First-principles data

Li$_4$Ti$_{11}$O$_{24}$ (P1, No. 1)
functional: r2SCAN
total magnetic moment per atom: 0.0 μ_B/atom

SrSiO3 (Pm-3m)
functional: DD-r2SCANH with spin-orbit coupling
calculated VBM–CBM gap: 6.3 eV

Si2H2S3 (P-421c), (100) surface
functional: r2SCAN+rVV10
surface energy per unit area: 0.2 J m-2

cadmium silicon phosphide (I-42d, No. 122), (103) face
functional: r2SCAN
surface energy per unit area: 0.9 J m-2

HgGaSbTe (Pmn2$_1$, No. 31)
functional: HSE06
total magnetic moment per atom: 0.0 μ_B/atom

SmHf$_2$Rh$_3$ (P4/mmm, No. 123)
functional: r2SCAN
volume: 19 Å3/atom

Ca$_8$Mn$_{15}$NiSb$_{16}$ (Cm, No. 8)
functional: r2SCAN+rVV10
modulus of rigidity (G): 23 GPa
tensile modulus: 61 GPa

Sr$_2$(O$_2$)F$_2$ (C2/m, No. 12)
functional: HSE06
calculated VBM–CBM gap: 5.0 eV

CeHf$_3$O$_8$ (P1, No. 1)
functional: r2SCAN
modulus of rigidity (G): 97 GPa
tensile modulus: 251 GPa

thallium antimonide (F-43m, No. 216)
functional: r2SCAN+rVV10
volume: 37 Å3/atom
experiment: TlSb (Pm-3m): volume = 28.76 Å³/atom (diffraction)

CaAg6Si2 (P4/mmm), (001) surface
functional: RPA, on RPBE's structures
RPA adsorption energy of CO: -0.21 eV

CaMg8Zn15S24 (P1), (11-1) surface
functional: r2SCAN
surface energy per unit area: 0.5 J m-2

Ba$_2$MnRuO$_6$ (C2/m, No. 12), (010) face
functional: r2SCAN
surface energy per unit area: 1.0 J m-2

Pb$_2$CdTeO$_6$ (P2$_1$/c, No. 14), (100) face
functional: DD-RSH-CAM, as a correction to r2SCAN
remark: about 0.5 eV less on a face of like energy
DD-RSH-CAM ionization energy (IE) of the lowest-energy facet: 6.92 eV
electron affinity χ calculated with DD-RSH-CAM: 2.75 eV

Ca$_7$Ta$_{32}$VO$_{88}$ (P312, No. 149)
functional: r2SCAN
remark: the magnetic order is undecided
site magnetic moment (max.): 2.43 Bohr magnetons
volume magnetization μ$_{0M}$: 0.02 T

La24Ti11GeO60 (Pm)
functional: r2SCAN
calculated VBM–CBM gap: 3.8 eV

α-yttrium sulfide fluoride, (001) face
functional: r2SCAN
ionization potential (IP): 6.9 eV

Ho$_2$AlSi$_2$ (Immm, No. 71)
functional: r2SCAN
B$_0$: 97 GPa

SrGaAsO (Cmcm, No. 63)
functional: r2SCAN+rVV10
total magnetic moment per atom: 0.0 μ_B/atom

ZrAl$_8$C$_7$ (R-3m, No. 166), (10-14) face
functional: RPBE
remark: on (10−14), next to Al and C
dissociative adsorption barrier of gas-phase H$_2$ (RPBE): 0.476 eV
RPBE energy of the H$_2$ dissociation transition state relative to the gas-phase molecule and clean surface: 0.48 eV

Ti$_3$NbC$_4$ (Cmmm, No. 65), (201) face
functional: r2SCAN
work function: 4.0 eV

Hf$_5$CrSb$_2$ (I4/mcm, No. 140), (100) face
functional: r2SCAN
oxygen adsorption energy calculated with the r²SCAN functional: -3.27 eV

SrAlGeH (P3m1, No. 156)
functional: HSE06
calculated VBM–CBM gap: 1.2 eV

MgHg$_2$Te$_3$ (Cc, No. 9)
functional: r2SCAN
volume: 35 Å3/atom

CdSbO3 (R3)
functional: r2SCAN+rVV10
B$_0$: 128 GPa

Ag$_2$BeGeS$_4$ (I-4, No. 82)
functional: DD-RSH-CAM with spin-orbit coupling
calculated E$_g$^dir − E$_g$ (DD-RSH-CAM): 0.00 eV

PrNiSi$_2$ (Cmcm, No. 63), (110) face, no spin
functional: PBEsol
work function: 3.0 eV

ZnHfN2 (P3m1), interstitial Au
functional: the study of a defect (r2SCAN, against HSE06's band edges)
E$_f$(defect) at E$_F$ = (E$_V$ + E$_C$)/2 for the most favorable chemical potentials: 4.20 eV
energy to form the interstitial from its elemental reservoir at a mid-gap Fermi level: 3.48 eV

SnTa$_3$S$_6$ (P6$_3$/mcm, No. 193)
functional: r2SCAN
B$_0$: 70 GPa

Ta$_5$Mo (P4/mmm, No. 123)
functional: LDA
modulus of rigidity (G): 71 GPa
tensile modulus: 193 GPa

SrMg15Se8S8 (Fmm2)
functional: r2SCANh
calculated band gap in the presence of spin-orbit coupling: 3.79 eV
density: 2.77 g cm⁻³
formation energy ΔE$_{cp}$ relative to the most competing phases: 64 meV per atom

terbium monobromide (R-3m, No. 166)
functional: r2SCAN+rVV10
density: 6.56 g cm⁻³
formation energy ΔE$_{cp}$ relative to the most competing phases: 13 meV per atom